Computed values

At the HISS level, NbRh5 [Cmmm] (+1.2% biaxial strain in the (001) plane) shows a volume of 14.1 Å³ per atom.
According to PBEsol, hexagonal Ni₃Sn (under biaxial strain of +1.6% in the (10-10) plane, other dimensions fixed) has a lowest optical phonon at the zone centre (negative if imaginary) of 99.33 cm⁻¹.
At the SCAN level, AlB3SbAs3 [Pm] shows a calculated smallest direct gap of 0.768 eV.
At the PBEsol level, Sc₄InGaN₆ [C2/m] shows a hole mass (harmonic mean over directions) of 0.537 m_e, a shear modulus (Hill average) of 128.1 GPa, a Young's modulus (Hill average) of 318.2 GPa, a Poisson's ratio (Hill average) of 0.242 and a longitudinal speed of sound in a polycrystal of 8.216 km/s.
At the PBEsol level, Hf₂Au₃Rh [P4mm] shows a density of states within about 0.2 eV of the Fermi level of 0.459 states/eV per atom, a Drude plasma energy (mean over directions) of 3.284 eV, a Drude plasma energy (in the basal plane) of 3.793 eV, a Drude plasma energy (along c) of 1.891 eV, a resistivity times mean free path, ρλ (mean over directions) of 19.53 10⁻¹⁶ Ω m² and a resistivity times mean free path, ρλ (in the basal plane) of 14.86 10⁻¹⁶ Ω m².
At the HSEsol level, BaAlF₆ [Fm-3m] shows a lowest optical phonon at the zone centre (negative if imaginary) of 17.58 cm⁻¹.
According to rVV10, LuScTe2BrCl [Pmm2] (-1.5% biaxial strain in the (001) plane) (remark: without LO-TO splitting) has a highest zone-center phonon frequency of 266 cm⁻¹.
At the r²SCAN+D3(BJ) level, MgZnSeS [Pna2₁] (remark: doubtful: it includes the strain energy of another functional's geometry) shows an energy of mixing from MgZnS2 and MgZnSe2 in the Pna21 structure of 0.428 meV/atom.
At the LAK level, infinite-layer SrCuO2 [P4/mmm] (+1.6% biaxial strain in the (001) plane, other dimensions held) shows a density of states within about 0.2 eV of the Fermi level of 0.182 states/eV per atom and a mean Fermi velocity of 6.684 10⁵ m/s.
According to PBEsol, BaZnAg₂Ga [I4mm] has a transverse speed of sound in a polycrystal of 1.415 km/s and an elastic Debye temperature of 168.6 K.
According to HSE06, Sn5Si7 [P3m1] (remark: doubtful: the k-points may have missed a band edge, or a crossing of bands) has a calculated band gap of 0.23 eV.
According to HSE06, K₂H₂SSe [Pm] has a calculated band gap of 4.09 eV.
According to r2SCAN, KFeO6Cl [P312] (remark: without LO-TO splitting) has a highest zone-center phonon frequency of 816 cm⁻¹.
At the PBEsol level, Ag₆TeO₆ [R-3] shows a shear modulus (Hill average) of 16.86 GPa, a Young's modulus (Hill average) of 46.75 GPa, an elastic constant C11 of 101.8 GPa, an elastic constant C12 of 49.93 GPa, an elastic constant C13 of 62.16 GPa and an elastic constant C33 of 71.80 GPa.
According to PBEsol, Ti₃W₃Al₂C₄ [P-3m1] has a lowest optical phonon at the zone centre (negative if imaginary) of 64.52 cm⁻¹.
At the HSE06 level, La₂Pd₂PBiO₂ [P4mm] shows a volume of 19.6 Å³ per atom.
At the r2SCAN level, TaW₃Mo₄ [Pmmm] (lattice fixed to that of TaNb₃Mo₄) (remark: without LO-TO splitting) shows a highest zone-center phonon frequency of 248 cm⁻¹.
In the lab, KMgBO3 (P213) shows a volume of 13.30 Å³/atom (295 K, diffraction). At the LDA level, KMgBO₃ [C2/c] shows a volume of 11.0 Å³ per atom.
According to LDA, Zn₃S₂Se [P3m1] (+1.5% (0001) biaxial strain) has a volume of 19.8 Å³ per atom.
At the PBEsol level, MgZn₃S₃Te [Amm2] shows a calculated band gap of 1.11 eV.
At the PBEsol level, Be₃Zn₃S₅Se [P3m1] (-2% (0001) biaxial strain) shows a volume of 16.6 Å³ per atom.
At the HSE06 level, Pb₆CdSTe₆ [R3m] (+0.75% (0001) biaxial strain) shows a calculated band gap of 1.02 eV.
According to PBEsol, Ca₂SnSeS₂ [C2] has a static dielectric constant of 46.1.
According to r²SCAN+rVV10, Sr₂MnO₂Cl₂ [I4/mmm] has a net magnetic moment of 0.71 μB per atom.